{"formula": "Ge2SeTe", "sg": "P4/mmm", "case": "at 1 GPa", "xc": "AM05", "remark": "without LO-TO splitting", "highest zone-center phonon [cm⁻¹]": 105}
{"formula": "trigonal TiW", "sg": "P3m1, No. 156", "xc": "DFT (PBE)", "remark": "doubtful: it includes the strain energy of another functional's geometry", "formation energy [eV per atom]": 0.28}
{"formula": "AlB5N6", "sg": "P-62m", "xc": "r2SCAN meta-GGA", "hole mass (harmonic mean over directions) [m_e]": 0.964}
{"formula": "orthorhombic WGeSi", "sg": "Amm2, No. 38", "case": "+2% axial strain in the [010] direction", "xc": "r2SCAN meta-GGA", "longest distance from Ge to its first shell of neighbours [Å]": 2.736, "mean transverse strain [%]": -0.273}
{"formula": "orthorhombic BaPbTi2O6", "sg": "Pmm2, No. 25", "case": "+1.5% biaxial strain parallel to (001)", "xc": "DFT (PBEsol)", "hole mass (harmonic mean over directions) [m_e]": 0.944, "energy relative to the unstrained cell [meV/atom]": 4.249, "mean in-plane stress, positive in tension [GPa]": 3.724}
{"formula": "CsCl-type MnRh", "xc": "DFT-LDA", "elastic constant C44 [GPa]": 132.8, "largest spin moment on one atom [μB]": 3.235, "Poisson's ratio (Hill average)": 0.311, "longitudinal speed of sound in a polycrystal [km/s]": 5.992, "transverse speed of sound in a polycrystal [km/s]": 3.141, "elastic Debye temperature [K]": 445.2, "expt.": "MnRh (tetragonal CuAu (L1_0) type, P4/mmm): ordered moment = 2.3 μB (for Mn, 77 K, neutron diffraction)"}
{"formula": "MgO", "sg": "Fm-3m", "xc": "MACE-MPA-0 (machine-learned potential)", "volume [Å³ per atom]": 9.6, "expt.": "volume = 9.34 Å³/atom (300 K, diffraction)"}
{"formula": "monoclinic RuPtNi6Si8", "sg": "Pm, No. 6", "xc": "DFT-LDA", "remark": "doubtful: it includes the strain energy of another functional's geometry", "formation energy [eV per atom]": -0.61}
{"formula": "cubic MoNiSi", "sg": "F-43m, No. 216", "xc": "rSCAN", "formation energy [eV per atom]": -0.03}
{"formula": "orthorhombic RbNaGeAs2", "sg": "Ima2, No. 46", "xc": "DFT (PBE)", "electron effective mass [electron masses]": 0.17}
{"formula": "Ag", "sg": "Fm-3m", "xc": "DFT-LDA", "volume [Å³ per atom]": 16.0, "expt.": "volume = 17.06 Å³/atom (diffraction)"}
{"formula": "Ga2AlP3", "sg": "I-4m2", "case": "at 2 GPa", "xc": "DFT (PBE)", "lattice constant a [Å]": 3.864, "lattice constant c [Å]": 16.36, "density [g/cm³]": 3.525, "mean distance to the nearest neighbour [Å]": 2.363, "shortest distance from Ga to its first shell of neighbours [Å]": 2.365, "longest distance from Ga to its first shell of neighbours [Å]": 2.368}
{"formula": "Ge3Si", "sg": "R3m", "case": "-2.25% biaxial strain in the (0001) plane", "xc": "PET-OMat-S (machine-learned potential)", "remark": "without LO-TO splitting", "highest zone-center phonon [cm⁻¹]": 399}
{"formula": "cubic TaW", "sg": "Pm-3m, No. 221", "xc": "DFT (PBEsol)", "density of states within about 0.2 eV of the Fermi level [states/eV per atom]": 0.686, "mean Fermi velocity [10⁵ m/s]": 7.142, "shear modulus (Hill average) [GPa]": 87.44, "Young's modulus (Hill average) [GPa]": 236.1, "elastic constant C11 [GPa]": 393.1, "elastic constant C12 [GPa]": 196.4}
{"formula": "trigonal ordered Hf0.8Zr0.2Se2", "sg": "P-3m1, No. 164", "case": "+2.4% equibiaxial strain in (0001), other strain components zero", "xc": "PBE+D3(BJ)", "theoretical smallest direct gap [eV]": 0.906}
{"formula": "trigonal TiV2MoN4", "sg": "P3m1, No. 156", "case": "P3m1 chemical order, 9% hetero-pairs", "xc": "SevenNet-l3i5 (machine-learned potential)", "volume [Å³ per atom]": 9.5}
{"formula": "In2GaN2As", "sg": "Imm2", "xc": "PBE+D3(BJ)", "formation energy [eV per atom]": -0.08}
{"formula": "tetragonal Ga4Al2P3Sb3", "sg": "P-4m2, No. 115", "xc": "DFT (PBE)", "lattice constant a [Å]": 4.141, "lattice constant c [Å]": 17.61, "density [g/cm³]": 4.350, "mean distance to the nearest neighbour [Å]": 2.494, "shortest distance from Al to its first shell of neighbours [Å]": 2.439, "longest distance from Al to its first shell of neighbours [Å]": 2.638}
{"formula": "rhombohedral Sc2ZnO4", "sg": "R3m, No. 160", "xc": "MACE-MPA-0 (machine-learned potential)", "lowest optical phonon at the zone centre (negative if imaginary) [cm⁻¹]": 89.86}
{"formula": "otavite (CdCO3)", "case": "-3.6% equibiaxial strain in (10-10), other strain components zero", "xc": "HSE06@PBE", "theoretical band gap [eV]": 4.78}
{"formula": "Al4NP3", "sg": "R3m", "xc": "BLYP", "electron effective mass [electron masses]": 0.21}
{"formula": "orthorhombic BaTiO3", "xc": "DFT (PBEsol)", "energy relative to the R3m structure [meV/atom]": 0.33}
{"formula": "scheelite-type NaReO4", "case": "+3.6% equibiaxial strain in (001), other strain components zero", "xc": "DFT (PBEsol)", "remark": "without LO-TO splitting", "highest zone-center phonon [cm⁻¹]": 959}
{"formula": "orthorhombic YNbCoAu", "sg": "Amm2, No. 38", "case": "+0.75% axial strain in the [001] direction", "xc": "r2SCAN meta-GGA", "longest distance from Y to its first shell of neighbours [Å]": 2.838, "mean transverse strain [%]": -0.241}
{"formula": "monoclinic BiSbSe3", "sg": "C2/m, No. 12", "xc": "HSE06@PBE", "remark": "doubtful: the step to a band edge, which was taken from another method's bands, may not hold here", "theoretical band gap [eV]": 0.51}
{"formula": "trigonal ordered GaP0.25As0.75", "sg": "P3m1, No. 156", "case": "under 6 GPa pressure", "xc": "HSE06@PBE", "theoretical smallest direct gap [eV]": 1.547, "expt.": "GaP0.25As0.75 (alloy, F-43m): band gap = 1.72 eV (film, photoluminescence)"}
{"formula": "Zn3GeSe4", "case": "free-standing 2D crystal", "xc": "DFT (PBE)", "remark": "doubtful", "work function [eV]": 4.95}
{"formula": "rhombohedral BaPbOS", "sg": "R3m, No. 160", "case": "-2% axial strain in the [0001] direction", "xc": "DFT (PBE)", "electron effective mass [electron masses]": 0.30}
{"formula": "Ag5CoSi2O8", "sg": "C2", "xc": "r2SCAN meta-GGA", "magnetic moment [μB per atom]": 0.25}
{"formula": "tetragonal CoNiGeSi", "sg": "P4mm, No. 99", "xc": "DFT (PBEsol)", "volume [Å³ per atom]": 11.9}
{"formula": "orthorhombic CdZnSnO4", "sg": "Pmma, No. 51", "case": "+1.6% biaxial strain parallel to (001)", "xc": "DFT (PBE)", "theoretical smallest direct gap [eV]": 0.494}
{"formula": "trigonal Ga2NP", "sg": "P3m1, No. 156", "case": "+1.2% axial strain in the [0001] direction", "xc": "DFT (PBEsol)", "density of states within about 0.2 eV of the Fermi level [states/eV per atom]": 0.093, "energy relative to the unstrained cell [meV/atom]": 1.491, "uniaxial stress, positive in tension [GPa]": 2.584}